DFT results

Compound & Space group & Case & Functional & Remark & Volume per atom [Å^3/atom] & measured \\
\hline
tetragonal ZnHgSe2 & P-4m2 & at p = 3 GPa & Stillinger-Weber (force field) & - & 24.1 & - \\
orthorhombic Ga3In2P3Te3 & Pmm2 & - & PBEsol & - & 26.2 & - \\
TaTiSi2C4 & P3m1 & - & MACE-MPA-0 (machine-learned potential) & - & 12.1 & - \\
rhombohedral IrLiSe2 & R-3m & (11-20) in-plane biaxial strain of +1.5% & PET-OMAD-S (machine-learned potential) & - & 18.3 & - \\
tetragonal CaAgCsH4 & I4mm & - & PBEsol & - & 19.0 & - \\
tetragonal GaAuNi2 & P4/mmm & (001) in-plane biaxial strain of +2.4% & r²SCAN-L & - & 13.4 & - \\
monoclinic Bi3SbO2Te4 & Cm & - & MACE-MPA-0+D3(BJ) (machine-learned potential) & - & 28.1 & - \\
Ti2S & P63/mmc & - & HSE06 & - & 15.7 & Ti2S (Pnnm): volume 14.72 Å³/atom (diffraction) \\
gamma′-Co3Ti & - & - & MACE-MPA-0 (machine-learned potential) & - & 11.7 & volume 11.80 Å³/atom (diffraction) \\
rhombohedral BiY6O12 & R-3 & (11-20) in-plane biaxial strain of -1.5% & PBEsol & - & 13.5 & - \\
RuPtGa2 & P4/mmm & - & MS1 & - & 13.8 & - \\
tetragonal Al3Ni2Cu & P4/mmm & - & r2SCAN & - & 12.1 & - \\
tetragonal HgF & I4/mmm & at p = 8 GPa & LDA & doubtful: it relaxed to a cell whose proportions differ from the given one's by over 8% & 14.7 & HgF (I4/mmm) at ambient pressure: volume 18.25 Å³/atom (diffraction) \\
orthorhombic Al2ScN3 & Immm & - & PBEsol & - & 9.3 & - \\
trigonal Ga2Cu2CaLa & P-3m1 & - & PBEsol & - & 20.8 & - \\
orthorhombic SnSi4 & Imm2 & - & GFN1-xTB (tight binding) & - & 23.6 & - \\